Q: What does vdW-DF2 give for MgV2O4 (I41/amd) (remark: not the ground state)?
A: The density of states within about 0.4 eV of the Fermi level is 0.581 states/eV per atom, the spin polarisation near the Fermi level is 91.20 % and the largest spin moment on one atom is 1.825 μB.
Experiment gives it an ordered moment of 0.7 μB (for V, neutron diffraction).

Task: estimate the GAM result for a Ti-for-In substitution (site 2 of 2) in In3Te4 (R-3m, rhombohedral) (1 out of 12).
Answer: density of states within about 0.4 eV of the Fermi level 0.329 states/eV per atom